Calculated properties

Compound, Space group, System, Functional, Remark, Result, experiment
CsNa3, #123, -, DFT-PBEsol, -, enthalpy of formation 0.04 eV per atom, -
Si2CGe, #156, "Ga_Si center (next to 1 Ge and 3 Si), 5.56% Ga doping", PBE+D3, -, density of electronic states g(E) within roughly 0.4 eV on either side of the Fermi level 0.148 states/eV per atom, -
NbMoCo4, #216, "Sc_Nb center, 1/4 substitution", PET-OMat-S (machine-learned potential), -, substitution energy -0.13 eV, -
HgZnSeTe, #156, -, DFT-PBEsol, -, lattice parameter a 4.302 Å; lattice constant c 7.056 Å; volumetric mass density 6.938 g/cm3; average nearest-neighbor distance 2.543 Å; separation of the closest pair of atoms 2.438 Å, -
ZrSSe, #156, "free-standing 2D crystal, 5L", PET-MAD-S 1.6+D3(BJ) (machine-learned potential), -, cleaving energy 0.34 J m⁻², -
NaCl-type barium monotelluride, -, "(110) slab, 7.5 Å thick film", hybrid DFT (HSE06), -, electron affinity 2.47 eV, "BaTe (cubic, Fm-3m): electron affinity 1.43 eV (298 K)"
CdI2-type stannic selenide, -, "free-standing 2D crystal, 1-layer slab", CHGNet 0.3.0+D3(BJ) (machine-learned potential), -, cleaving energy 0.39 J m⁻², -
wurtzite gallium mononitride, -, "V_Ga^0 center, 36-site supercell", DFT-PBEsol, "doubtful: the moment doesn't fit the electron count, so bands are partly filled on this k-mesh", computed maximum gap around the Fermi energy 1.575 eV; computed energy gap between occupied and unoccupied states 0.000 eV, "undoped GaN (wurtzite, P63mc): band gap 3.4 eV (optical)"
GaLuO3, #146, -, SevenNet-l3i5 (machine-learned potential), -, mean atomic volume 12.2 Å^3/atom, -
Ga5P2As2Sb, Cm, "(010) surface, 4.0 Å film", DFT-PBEsol, -, IP 5.25 eV, -
Na4MgTe2Br2, #139, -, HSE06@PBE, -, computed band gap 1.22 eV, -
AlCu, -, "(110)-oriented film, ~14 Å thick, outermost Al replaced by In", DFT (LDA), doubtful, density of electronic states g(E) within roughly 0.2 eV on either side of the Fermi level 0.291 states/eV per atom, -
BiSbSe3, #160, "free-standing 2D crystal, 2L", PBE+D3(BJ), doubtful, electron affinity 4.98 eV, -
Mg6SiGe2, #71, "(001) slab, 20.2 Å thick film", HSE06@PBE, "doubtful: the step to a band edge, which was taken from another method's bands, may not hold here", computed Eg^dir 0.812 eV, -
rutile SnO2, P42/mnm, "(100) surface, 7.1 Å film", HSEsol, -, computed Eg^dir 3.306 eV, bulk SnO2 (P42/mnm): band gap 3.6 eV (bulk)
GeBi2Se4, R3m, -, r2SCAN+rVV10, -, directionally averaged hole effective mass (harmonic mean) 0.459 m_0, -
Ta2NbMo4, #42, "W_Mo center (site 3 of 4), 25% W doping", RPBE, -, density of electronic states g(E) within roughly 0.4 eV on either side of the Fermi level 0.653 states/eV per atom, -
FeCoPdNi, #6, -, DFT-PBEsol, -, volumetric mass density 9.847 g/cm3; average nearest-neighbor distance 2.442 Å; lattice parameter a 6.045 Å; unit-cell parameter b 2.670 Å; lattice constant c 9.199 Å; conventional-cell β 107.5 degrees, -
GaAl2P3, #44, "(010) slab, 5.8 Å thick film", HSE06@PBE, -, electron affinity 4.79 eV, -
SnGeSb4Se8, Cm, "sheet, 1 layer", vdW-DF-cx, doubtful: it includes the strain energy of another functional's geometry, enthalpy of formation -0.25 eV per atom, -
Cu2SO4 (dicopper sulfate), #70, -, vdW-DF2, -, average electron effective mass 0.67 m_0, -
TiNbC2, #166, "(10-10) slab, 3.6 Å thick film", DFT-PBE, -, WF 3.60 eV, -
ZrTaSnS6, -, free-standing 2D crystal, DFT (LDA), -, WF 5.90 eV, -
graphite (carbon), #194, "free-standing 2D crystal, 2L", DFT (LDA), -, cleaving energy 0.19 J m⁻², -
Sc2TaNbO8, #8, -, DFT-PBE, doubtful, average electron effective mass 1.99 m_0, -
Zr2PbSiO8, #119, -, DFT-PBEsol, -, mean atomic volume 12.4 Å^3/atom, -
GeSiO4, C2221, -, HSE06@PBE, -, computed band gap 6.32 eV, -
Li2VO2F (lithium vanadium oxyfluoride), #12, "(100) slab, 8.8 Å thick film", DFT-PBEsol, -, WF 3.09 eV, -
La4N2S3, Pnnm, "(100) surface, 10.2 Å film", DFT (LDA), "doubtful: the cells may differ in a second way, such as a distortion that only some of them made, so their differences needn't come from the stated change", IP 4.43 eV, -
ScAl2N3, #164, "(10-10) slab, 9.1 Å thick film", DFT-PBE, -, IP 4.11 eV, -
Mg2TiSn3O10, Cm, -, SevenNet-l3i5 (machine-learned potential), -, enthalpy of formation -2.14 eV per atom, -
ferroelectric lithium metatantalate, #161, "(11-20) slab, 5.1 Å thick film", PBE0@PBE, -, computed Eg^dir 6.398 eV, bulk LiTaO3 (R3c): smallest direct gap 4.9 eV (298 K)